Crystal, Space group, System, Functional, Calculated band-gap energy [eV], measured
trigonal Cd2 Cl1 P1(11-20) slab, "P3m1, No. 156", slab thickness = 6.4 Å, SCAN, 1.42, -
Cu3BrI2, Imm2, -, PBE, 0.87, -
C1 Nb2, -, "(100) thin film, thickness ≈ 11 Å, Zr substituted for the outermost Nb", PBEsol, 0.00, -
CdIn2Se4, I-42m, -, HSE06@PBE, 1.45, CdIn2Se4 (P-42m): band gap 1.55 eV (photocurrent spectral response in a photoelectrochemical cell)
monoclinic AlNbO4(100) slab, -, slab thickness = 17.4 Å, HSE06@PBE, 5.21, -
monoclinic Ge1 O4 Si1(001) slab, "P2_1/c, No. 14", slab thickness = 9.4 Å, PBEsol, 2.47, -
F2 Pb1, -, "(001) thin film, ≈8-Å-thick layer", HSE06, 5.69, -
AuIn4, Ccce, -, PBE+D3(BJ), 0.00, -
monoclinic B1 Na3 S2 Se1, "C2/c, No. 15", -, PBEsol, 2.30, -
MnCoP, Pnma, "(010) surface, 6.8 Å film", PBE, 0.00, -
cubic Ag1 Na1 O1(110) slab, "F-43m, No. 216", slab thickness = 8.1 Å, RPBE, 0.15, -
omega-phase Hf(0001) slab, -, slab thickness = 13.1 Å, PBE, 0.00, "bulk Hf (hcp, P63/mmc): band gap 0 eV (a metal, no gap)"
rhombohedral Ge1 Sb2 Te4, "R3m, No. 160", "two-dimensional crystal, number of layers: 1", rev-vdW-DF2, 0.38, -
monoclinic Al9 Nb1 Ta2, "C2/m, No. 12", -, WC, 0.00, -
tetragonal Al2 Cu1 Ru1(110) slab, "P4/mmm, No. 123", slab thickness = 6.4 Å, r2SCAN, 0.00, -
trigonal Mo1 Nb2 W3, "P3m1, No. 156", -, SCAN, 0.00, -
Ge2 S1 Se3 Sn2, -, two-dimensional crystal, r²SCAN+rVV10, 1.02, -
2H-TaS2, "P6_3/mmc, No. 194", "two-dimensional crystal, 3-layer stack", LDA, 0.00, -
body-centered tetragonal In(100) slab, -, slab thickness = 3.8 Å, PBEsol, 0.00, "bulk In (I4/mmm): band gap 0 eV (a metal, no gap)"
monoclinic Al1 B2 N3(010) slab, "Cm, No. 8", slab thickness = 6.6 Å, HSE06@PBE, 3.42, -
monoclinic Al12 As1 P9 Sb2, "Cm, No. 8", -, HSE06@PBE, 1.17, -
hexagonal C2 Ta1 V1, "P-6, No. 174", -, PBE, 0.00, -
monoclinic Sb4 Se3 Te3, "Pm, No. 6", "two-dimensional crystal, number of layers: 1", PBE+D3(BJ), 0.78, bulk Sb2Se1.5Te1.5 (alloy): optical gap 0.09 eV (optical properties)
Si2WGeO8, I-42m, -, PBE0@PBE, 2.75, -